Simulation summary

With GGA-PBEsol, we obtain for a substitutional Pb impurity at the In site (PbIn) in pyrochlore-type indium disilicate (1 in 8) (remark: doubtful) a calculated largest E_g near the Fermi energy of 1.063 eV.
With r²SCAN+rVV10, we obtain for a substitutional vanadium impurity at the Si site (site 5 of 5) in triclinic CaSi2O5 (1 in 8) (remark: doubtful) a calculated largest E_g near the Fermi energy of 2.007 eV.
With HSE, we obtain for lithium niobite (LiNbO2) a calculated largest E_g near the Fermi energy of 2.408 eV and a calculated electronic gap between occupied and empty levels of 2.408 eV.
With HSEsol, we obtain for Ba3CoTa2O9 [P-3m1] a calculated largest E_g near the Fermi energy of 3.054 eV, a calculated electronic gap between occupied and empty levels of 3.054 eV and a max. atomic spin moment m_s of 2.712 μB.
With HSE, we obtain for reidite (zirconium silicate) [I41/a] a calculated largest E_g near the Fermi energy of 6.036 eV and a calculated electronic gap between occupied and empty levels of 6.036 eV. In experiments on ZrSiO4 (phase not stated), the band gap is 6.5 eV (approximate).
With DD-PBE0, we obtain for a neutral N monovacancy (VN) (next to 1 Al, 2 Ga and 1 In) in Al2Ga3InN6 [P2] (24-atom cell) a calculated largest E_g near the Fermi energy of 2.032 eV and a calculated electronic gap between occupied and empty levels of 0.000 eV.
Calculations on a neutral O vacancy (site 4 of 4) in MgO8Cl2 [P21/c] (44-atom cell) with DFT-LDA yield a calculated largest E_g near the Fermi energy of 4.652 eV and a calculated electronic gap between occupied and empty levels of 4.652 eV.
With HSE, we obtain for a substitutional In impurity at the Sn site (InSn) in SnCd3Se4 [I-42m] (1 in 4) a calculated largest E_g near the Fermi energy of 0.522 eV and a calculated electronic gap between occupied and empty levels of 0.000 eV.
Calculations on Ti substituting for Sc in Fr2RbScF6 [Fm-3m] (1 in 4) with HSE yield a calculated largest E_g near the Fermi energy of 5.068 eV, a calculated electronic gap between occupied and empty levels of 3.282 eV, a net spin magnetic moment per cell of 1 μB and a max. atomic spin moment m_s of 0.907 μB.
With HSE, we obtain for a substitutional Cd impurity at the Mg site (CdMg) (site 2 of 2) in Zn3Mg2SSe4 [R3m] (1 in 8) a calculated largest E_g near the Fermi energy of 2.631 eV and a calculated electronic gap between occupied and empty levels of 2.631 eV.
With EV93, we obtain for In substituting for Ga (site 1 of 2) in Ga3Al4As7 [I-4m2] (1 in 6) a calculated largest E_g near the Fermi energy of 1.584 eV and a calculated electronic gap between occupied and empty levels of 1.584 eV.
With DD-RSH-CAM, we obtain for cubic STO [Pm-3m] a calculated largest E_g near the Fermi energy of 4.374 eV and a calculated electronic gap between occupied and empty levels of 4.374 eV. Measurements on it find a band gap of 3.2 eV (powder, photoelectrochemical photocurrent spectrum).
Calculations on a neutral O monovacancy (VO) (site 3 of 4) in CrMgP2O7 [C2] (33-atom cell) with TASK (remark: doubtful) yield a calculated largest E_g near the Fermi energy of 2.581 eV.
With HSE, we obtain for dicalcium aluminate [Fmmm] a calculated largest E_g near the Fermi energy of 5.187 eV and a calculated electronic gap between occupied and empty levels of 5.187 eV.
Calculations on Al7GaP7As [Cm] with HSE yield a calculated largest E_g near the Fermi energy of 2.174 eV and a calculated electronic gap between occupied and empty levels of 2.174 eV.
Calculations on a substitutional Sn impurity at the Bi site (SnBi) in bismuth sodium titanate [P4mm] (1 in 4) with DD-r²SCANH (remark: doubtful) yield a calculated largest E_g near the Fermi energy of 2.115 eV. As measured, undoped Na0.5Bi0.5TiO3 (alloy, R3c) has an optical gap of 3.03 eV (ceramic, direct-gap Tauc plot, UV-visible Tauc plot).